DFT results

When Zr2PtS6 [No. 162] ((0001) plane strained biaxially by -1%) is calculated with HSE06+D3, the unit-cell edge length a is 6.094 Å, the cell parameter along the c axis is 6.141 Å, the crystallographic density Dx is 4.791 g/cm3, the average nearest-neighbor distance ⟨dNN⟩ is 2.442 Å, the shortest Pt nearest-neighbour distance is 2.413 Å and the d_max from Pt to its first coordination shell is 2.413 Å.

When NbMo2Te6 [No. 12] is calculated with rev-vdW-DF2 (remark: doubtful: it includes the strain energy of another functional's geometry), the heat of formation is -0.25 eV per atom.

When ordered Cd2SnS0.5Te2.5 [No. 156] (with the lattice vectors of Pb4Sn2STe5) is calculated with DFT (PBEsol), the calculated band-gap energy is 0.00 eV.

We ran DFT-LDA on CrRh3 [No. 221] (parallel magnetic moments) and found that its atomic volume is 12.7 Å³ per atom.

When Co5Pt4Ni [No. 156] is calculated with r2SCAN meta-GGA, the near-Fermi-level density of states (DOS, window half-width ≈ 0.2 eV) is 0.812 states/eV per atom, the spin polarization near EF is -62.03 % and the maximum site-projected spin moment is 2.208 Bohr magnetons.

We ran HSE06 hybrid DFT on TaIrCo4 [No. 216] (remark: doubtful) and found that its atomic volume is 12.7 Å³ per atom.

We ran HSE06 hybrid DFT on Be2C [Fm-3m] and found that its calculated Eg^dir is 5.166 eV.

When AgPt4Zn3 [No. 139] (with the lattice vectors of MgPt4Zn3) is calculated with SCAN, the near-Fermi-level density of states (DOS, window half-width ≈ 0.2 eV) is 0.247 states/eV per atom.

We ran PBEsol+DMFT on MnFe3B4 [No. 25] and found that its calculated band-gap energy is 0.00 eV.

When manganese iodide [No. 12] (with the lattice vectors of MnAt2) is calculated with MS1, the magnetization M is 0.00 Bohr magnetons per atom.

We ran M06-HF on perovskite SrBiO3 ((010) plane strained biaxially by +1.5%) and found that its calculated Eg^dir is 7.659 eV and its median ħω of optical transitions is 12.86 eV.

When Sc2AlBN4 [Pm] (on the lattice of Ga2AlBN4) is calculated with DFT-LDA, the average electron effective mass is 0.57 m_e.

In the lab, RuSi (P213) shows a band gap of 0.31 eV (activated resistivity). When FeSi-type ruthenium monosilicide [No. 198] is calculated with DFT-LDA, the calculated band-gap energy is 0.20 eV.

When MoPd2 [Immm] is calculated with SevenNet-0 (machine-learned potential), the atomic volume is 15.2 Å³ per atom.

We ran PET-OMat-S (machine-learned potential) on Cu2GeAs2 [No. 122] (remark: without LO-TO splitting) and found that its top zone-centre optical mode is 267 cm⁻¹.

When Sb8S9 [No. 166] (uniaxial ε_[1-100] = -2.4%, ε⊥ = 0) is calculated with r2SCAN+D3(BJ), the average nearest-neighbor distance ⟨dNN⟩ is 2.695 Å, the shortest S nearest-neighbour distance is 2.622 Å and the d_max from S to its first coordination shell is 2.878 Å.

We ran MACE-MPA-0 (machine-learned potential) on La2HfRh4Ge3 [P-4m2] and found that its single-crystal elastic constant C44 is 34.48 GPa, its ν (Hill average) is 0.361, its longitudinal wave speed cL in a polycrystal is 4.190 km/s, its aggregate shear-wave velocity VS is 1.952 km/s and its Debye temperature from elastic constants is 242.8 K.

We ran DFT (PBEsol) on PdAu5Ni4 [No. 65] and found that its calculated band-gap energy is 0.00 eV.

When BeHg3S4 [P-43m] (-1.2% biaxial strain in the (001) plane) is calculated with r2SCAN meta-GGA, the average electron effective mass is 0.12 m_e.

When cubic Laves phase HfFe2 is calculated with r2SCAN meta-GGA, the near-Fermi-level density of states (DOS, window half-width ≈ 0.2 eV) is 0.469 states/eV per atom, the spin polarization near EF is -2.40 %, the G_VRH is 97.31 GPa, the E_Hill is 241.2 GPa, the single-crystal elastic constant C11 is 262.2 GPa and the single-crystal elastic constant C12 is 100.3 GPa.

We ran r2SCAN meta-GGA on K2TlBr3 [No. 71] (remark: doubtful) and found that its mh* (harmonic average over directions) is 0.946 m_e.

We ran r2SCAN+D3(BJ) on Hf2SnS5Se [No. 156] ((0001) plane strained biaxially by -3%) and found that its mh* (harmonic average over directions) is 0.306 m_e, its strain energy is 24.01 meV atom⁻¹ and its average in-plane stress (σxx + σyy)/2 (tensile > 0) is -5.779 GPa.

We ran r2SCAN+D3(BJ) on Nb5Te2 [I4/mmm] (+2% biaxial strain in the (001) plane, other dimensions held) and found that its near-Fermi-level density of states (DOS, window half-width ≈ 0.2 eV) is 0.811 states/eV per atom and its average in-plane stress (σxx + σyy)/2 (tensile > 0) is 5.379 GPa.

Experimentally, BaSnO3 (Pm-3m) at ambient pressure has a volume of 13.87 Å³/atom (diffraction). When cubic barium tin oxide [No. 221] (under 2 GPa) is calculated with vdW-DF2, the atomic volume is 15.2 Å³ per atom.

When Na2Ga2SeTe3 [Fmm2] is calculated with DFT (PBEsol), the heat of formation is -0.63 eV per atom.

Experimentally, unstrained Co2MnGa (L21, Fm-3m) has an ordered moment of 3 μB (for Mn). We ran LDA (VWN) on Heusler Co2MnGa (uniaxial strain ∥ [110]: -2.4%) and found that its near-Fermi-level density of states (DOS, window half-width ≈ 0.2 eV) is 0.559 states/eV per atom, its ⟨vF⟩ is 1.825 10⁵ m/s, its spin polarization near EF is 79.29 % and its maximum site-projected spin moment is 2.549 Bohr magnetons.

In experiments on P (black, Cmce) at ambient pressure, the hole mass is 0.17 m_e (principal component 1). We ran SCAN+rVV10 on phosphorus [No. 166] (under 2 GPa) and found that its mh* (harmonic average over directions) is 1.188 m_e.

We ran HSE06 hybrid DFT on Ir5Al [No. 123] and found that its lowest zone-center optical phonon frequency (negative if imaginary) is 77.16 cm⁻¹.

When D022 TaPd3 [I4/mmm] is calculated with rSCAN, the near-Fermi-level density of states (DOS, window half-width ≈ 0.2 eV) is 0.349 states/eV per atom and the ⟨vF⟩ is 5.479 10⁵ m/s.

When CdMg2SSe2 [No. 44] is calculated with MACE-MPA-0 (machine-learned potential), the lowest zone-center optical phonon frequency (negative if imaginary) is 55.01 cm⁻¹.

We ran r2SCAN meta-GGA on YNiGe2 [No. 63] ((010) plane strained biaxially by +3%) and found that its atomic volume is 18.1 Å³ per atom.

When CaTiN2O8 [No. 12] is calculated with r2SCAN meta-GGA, the heat of formation is -1.29 eV per atom.